Calculated properties

HgZn7S6Te2 [P3m1] | PET-OMat-S+D3(BJ) (machine-learned potential) | mean atomic volume 22.3 Å³ per atom
tetragonal Zn2CdS2Se [I-4m2, #119] | DFT-r2SCAN | mean atomic volume 22.5 Å³ per atom
trigonal Zn5BeS4Se2 [P3m1, #156] | DFT-PBEsol | stiffness matrix element C13 43.70 GPa | stiffness matrix element C33 147.5 GPa | stiffness matrix element C44 30.06 GPa | ν_H 0.299 | v_L (polycrystal) 5.253 km s⁻¹ | transverse wave speed c_T in a polycrystalline solid 2.811 km s⁻¹
CaMgSi [P4/nmm] | DFT-HSE06 | theoretical electronic band gap 0.48 eV [experiment: CaMgSi (Pnma): band gap 0.26 eV (photoemission)]
rhombohedral ZnHg5MgTe7 [R3m, #160] | MACE-MPA-0 (machine-learned potential) | bulk elastic modulus 36 GPa
rhombohedral Nb5Mn2 [R-3m, #166] | SevenNet-l3i5 (machine-learned potential) | bulk elastic modulus 184 GPa
orthorhombic In3NP2 [C222, #21] | DFT (LDA) (remark: doubtful: it includes the strain energy of another functional's geometry) | ΔH_f -0.10 eV/atom
cubic ordered Zn0.25Hg0.75Te [P-43m, #215] | DFT (LDA) (remark: without LO-TO splitting) | ω_max(Γ) 174 1/cm
monoclinic Sr2GeS4 [P21/m, #11] | vdW-DF2 | mean atomic volume 27.1 Å³ per atom
triclinic Si3CO8 [P1, #1] | DFT-PBEsol | static ε_r 4.1
ScTlS2 [R-3m] | DFT-r2SCAN | directionally averaged hole effective mass (harmonic mean) 0.337 m₀
cubic CuCo2Nb [Fm-3m, #225] | HSE03 (remark: doubtful: a missing or small moment may come from starting with too little spin, or none) | bulk elastic modulus 226 GPa
rhombohedral LuNaSe2 [R-3m, #166] | HSE12s | mean atomic volume 24.9 Å³ per atom
tetragonal ZnCu2Cl4 [P-42m, #111], at the lattice parameters of Cu2ZnBr4 | AM05 (remark: without LO-TO splitting) | ω_max(Γ) 239 1/cm
Cs2GaF5 [P4/mmm] | DFT-PBEsol | stiffness matrix element C13 16.80 GPa | stiffness matrix element C33 78.44 GPa | stiffness matrix element C44 13.68 GPa | ν_H 0.267 | v_L (polycrystal) 3.190 km s⁻¹ | transverse wave speed c_T in a polycrystalline solid 1.799 km s⁻¹
monoclinic AlAgSiTe2Se2 [C2, #5] | DFT-HSE06 (remark: doubtful: it includes the strain energy of another functional's geometry) | excess enthalpy over a mechanical mixture of I-4 AgAlSiTe4 and I-4 AgAlSiSe4 11.11 meV per atom